Task: estimate the r2SCAN result for Ti₅TaAl₂C₄ [No. 164].
Answer: lattice constant a 3.086 Å, lattice constant c 18.64 Å, density 5.640 g/cm³ and mean distance to the nearest neighbour 2.236 Å

Q: What does r2SCAN give for Au₄AgIn [No. 12] (-1.6% strain applied along the [001] axis)?
A: The lattice constant a is 4.987 Å, the lattice constant b is 9.156 Å, the lattice constant c is 4.911 Å, the density is 15.51 g/cm³, the mean distance to the nearest neighbour is 2.885 Å and the shortest distance from Ag to its first shell of neighbours is 2.883 Å.

Task: estimate the HSE06 result for MgBeZn₂S₄ [No. 160].
Answer: lattice constant a 3.775 Å, lattice constant c 37.30 Å, density 3.163 g/cm³ and mean distance to the nearest neighbour 2.266 Å

Task: estimate the r2SCAN result for InGaTe [No. 156] (-2% strain applied along the [0001] axis).
Answer: lattice constant a 4.273 Å, lattice constant c 5.219 Å, density 6.280 g/cm³, mean distance to the nearest neighbour 2.949 Å, shortest distance from In to its first shell of neighbours 2.996 Å and longest distance from In to its first shell of neighbours 3.144 Å

Q: What does r²SCAN+D3(BJ) give for 1T-PdSe₂ (at 2 GPa)?
A: The lattice constant a is 3.731 Å, the lattice constant c is 4.764 Å, the density is 7.644 g/cm³, the mean distance to the nearest neighbour is 2.513 Å, the shortest distance from Pd to its first shell of neighbours is 2.513 Å and the longest distance from Pd to its first shell of neighbours is 2.513 Å.
In experiments on PdSe2 (distorted pyrite-type orthorhombic, Pbca) at ambient pressure, the density is 6.77 g/cm³.

Q: What does r2SCAN give for Sc₄Sb₃Se [No. 65]?
A: The lattice constant a is 8.195 Å, the lattice constant b is 11.56 Å, the lattice constant c is 4.086 Å, the density is 5.352 g/cm³ and the mean distance to the nearest neighbour is 2.873 Å.

Task: estimate the r2SCAN result for Zr₂N₂Te [No. 194].
Answer: lattice constant a 3.705 Å, lattice constant c 14.08 Å, density 6.706 g/cm³, mean distance to the nearest neighbour 2.347 Å, shortest distance from Te to its first shell of neighbours 3.099 Å and longest distance from Te to its first shell of neighbours 3.705 Å

Task: estimate the HSE06 result for Cs₃AgBr₂ [No. 139].
Answer: lattice constant a 5.287 Å, lattice constant c 22.47 Å, density 3.524 g/cm³ and mean distance to the nearest neighbour 3.679 Å

Task: estimate the r2SCAN result for infinite-layer CaCuO₂.
Answer: lattice constant a 3.833 Å, lattice constant c 3.164 Å, density 4.844 g/cm³, mean distance to the nearest neighbour 2.059 Å, shortest distance from Ca to its first shell of neighbours 2.485 Å and longest distance from Ca to its first shell of neighbours 2.485 Å
Measurements on it find a = 3.853, c = 3.177 Å (powder).

Q: What does r²SCAN+D3(BJ) give for Pt5S3Se5Te2 [P3m1] (-1% biaxial strain in the (0001) plane)?
A: The lattice constant a is 3.694 Å, the lattice constant c is 26.78 Å, the density is 9.034 g/cm³, the mean distance to the nearest neighbour is 2.495 Å, the shortest distance from Pt to its first shell of neighbours is 2.433 Å and the longest distance from Pt to its first shell of neighbours is 2.621 Å.

Task: estimate the r2SCAN result for Y₂Ir₂In [No. 71] (biaxial ε∥ = -3%, (100) plane).
Answer: lattice constant a 4.515 Å, lattice constant b 5.716 Å, lattice constant c 8.071 Å, density 10.80 g/cm³, mean distance to the nearest neighbour 2.712 Å and shortest distance from Ir to its first shell of neighbours 2.538 Å

Task: estimate the r²SCAN+D3(BJ) result for tungstenite (WS₂) [No. 194] (at 2 GPa).
Answer: lattice constant a 3.153 Å, lattice constant c 12.08 Å, density 7.918 g/cm³, mean distance to the nearest neighbour 2.399 Å, shortest distance from W to its first shell of neighbours 2.399 Å and longest distance from W to its first shell of neighbours 2.399 Å
Experiment gives WS2 (2H, P63/mmc) at ambient pressure a = 3.154 Å. Experiment gives WS2 (P63/mmc) at ambient pressure a density of 7.73 g/cm³.

Q: What does r2SCAN give for BiSbO₃ [No. 33]?
A: The lattice constant a is 5.543 Å, the lattice constant b is 12.65 Å, the lattice constant c is 5.055 Å, the density is 7.095 g/cm³, the mean distance to the nearest neighbour is 2.017 Å and the shortest distance from Sb to its first shell of neighbours is 1.960 Å.

Task: estimate the r2SCAN result for Al₈PAs₅Sb₂ [No. 160].
Answer: lattice constant a 4.083 Å, lattice constant c 80.21 Å, density 3.721 g/cm³ and mean distance to the nearest neighbour 2.468 Å

Q: What does HSE06 give for CaAl₂O₄ [No. 11]?
A: The lattice constant a is 5.548 Å, the lattice constant b is 3.767 Å, the lattice constant c is 7.044 Å, the density is 3.637 g/cm³, the mean distance to the nearest neighbour is 1.944 Å and the β of the conventional cell is 101.4 °.
In the lab, it shows a = 5.556, b = 3.763, c = 7.056 Å (on the paper's own axes). In the lab, CaAl2O4 (phase not stated) shows a density of 2.981 g/cm³ (298 K, monoclinic).

Task: estimate the r2SCAN result for MgSc₂CSn [No. 123].
Answer: lattice constant a 4.547 Å, lattice constant c 4.373 Å, density 4.500 g/cm³, mean distance to the nearest neighbour 2.415 Å and mean distance from Sc to its 2 nearest neighbours 2.273 Å

Q: What does HSE06 give for AlVO₄ [No. 216]?
A: The lattice constant a is 7.930 Å, the density is 1.890 g/cm³ and the mean distance to the nearest neighbour is 1.698 Å.

Q: What does r2SCAN give for baddeleyite (ZrO₂) (-3.6% strain applied along the [010] axis)?
A: The lattice constant a is 5.221 Å, the lattice constant b is 5.038 Å, the lattice constant c is 5.417 Å, the density is 5.829 g/cm³, the mean distance to the nearest neighbour is 2.067 Å and the shortest distance from Zr to its first shell of neighbours is 2.032 Å.
As measured, ZrO2 (monoclinic (baddeleyite), P21/c) has a = 5.145, b = 5.208 Å (on the paper's own axes). As measured, unstrained ZrO2 (baddeleyite, P21/c) has a density of 5.85 g/cm³.

Q: What does r2SCAN give for Bi₂GeO₅ [No. 36] (biaxial ε∥ = -0.75%, (100) plane)?
A: The lattice constant a is 15.81 Å, the lattice constant b is 5.478 Å, the lattice constant c is 5.361 Å, the density is 8.165 g/cm³, the mean distance to the nearest neighbour is 1.957 Å and the shortest distance from Ge to its first shell of neighbours is 1.730 Å.
When Bi2GeO5 (Cmc21) is measured, a = 15.667, b = 5.493, c = 5.376 Å (diffraction, on the paper's own axes).

Task: estimate the r2SCAN result for CaMg2Cu4 [I4/mmm].
Answer: lattice constant a 6.600 Å, lattice constant c 5.407 Å, density 4.835 g/cm³ and mean distance to the nearest neighbour 2.580 Å

Task: estimate the r2SCAN result for TaN [No. 109] (biaxial ε∥ = +2.4%, (001) plane).
Answer: lattice constant a 2.976 Å, lattice constant c 10.15 Å, density 14.41 g/cm³, mean distance to the nearest neighbour 2.261 Å, shortest distance from Ta to its first shell of neighbours 2.261 Å and longest distance from Ta to its first shell of neighbours 2.266 Å
Experiment gives unstrained TaN (hexagonal, P-62m) a density of 14.36 g/cm³ (theoretical density).

Q: What does r2SCAN give for Nb6Cu3Ag [Amm2]?
A: The lattice constant a is 4.690 Å, the lattice constant b is 4.689 Å, the lattice constant c is 14.71 Å, the density is 8.787 g/cm³, the mean distance to the nearest neighbour is 2.729 Å and the shortest distance from Ag to its first shell of neighbours is 2.658 Å.

Q: What does r2SCAN give for LuCoIrGe₂ [No. 119] (biaxial ε∥ = -0.75%, (001) plane)?
A: The lattice constant a is 3.962 Å, the lattice constant c is 10.23 Å, the density is 11.82 g/cm³, the mean distance to the nearest neighbour is 2.517 Å, the shortest distance from Co to its first shell of neighbours is 2.381 Å and the longest distance from Co to its first shell of neighbours is 2.381 Å.

Q: What does PBEsol give for YB₆ [No. 221]?
A: The lattice constant a is 4.076 Å, the density is 3.771 g/cm³ and the mean distance to the nearest neighbour is 1.817 Å.
When it is measured, a = 4.07 Å (D2_1 (CaB6 type)) and the density is 3.7 g/cm³.